At the DD-RSH-CAM level, Cd2Hg2ZnS5 in R3m (+1.5% biaxial strain in the (0001) plane) shows a calculated electronic band gap of 1.44 eV.
At the DFT (PBEsol) level, NiCuAs2 in P-3m1 shows a calculated electronic band gap of 0.00 eV.
According to r2SCAN meta-GGA, Heusler FeCo2Ga (+1.5% uniaxial strain along [111], other dimensions held) has a calculated electronic band gap of 0.00 eV. In experiments on unstrained FeCo2Ga (Fm-3m), the band gap is 0 eV (metallic, no gap).
At the DFT (PBEsol) level, zinc telluride in F-43m shows a calculated electronic band gap of 1.28 eV. When it is measured, the band gap is 2.26 eV (298 K).
At the HSEsol+SOC level, tricalcium tungstate in P21/c (+2.4% biaxial strain in the (100) plane) shows a calculated electronic band gap of 4.67 eV. As measured, unstrained Ca3WO6 (P21/c) has a band gap of 3.6 eV (powder, diffuse reflectance).
At the HSE12s+SOC level, BaPt4In in F-43m shows a calculated electronic band gap of 0.00 eV.
At the r2SCAN0+SOC level, Ga5P2As2Sb in Imm2 shows a calculated electronic band gap of 2.06 eV.
According to DFT-LDA, ZrCo2P2 in P-3m1 (at 4.5 GPa) has a calculated electronic band gap of 0.00 eV.
According to HSE06 hybrid DFT, tetragonal strontium molybdate has a calculated electronic band gap of 5.25 eV.
According to AK13, Hg3Zn3S2Te4 in P3m1 (remark: doubtful: so small a gap may close between the k-points) has a calculated electronic band gap of 0.05 eV.
At the TASK level, LiScSSe in Cc shows a calculated electronic band gap of 3.36 eV.
At the OFR2 level, TiNbMo6 in P4/mmm shows a calculated electronic band gap of 0.00 eV.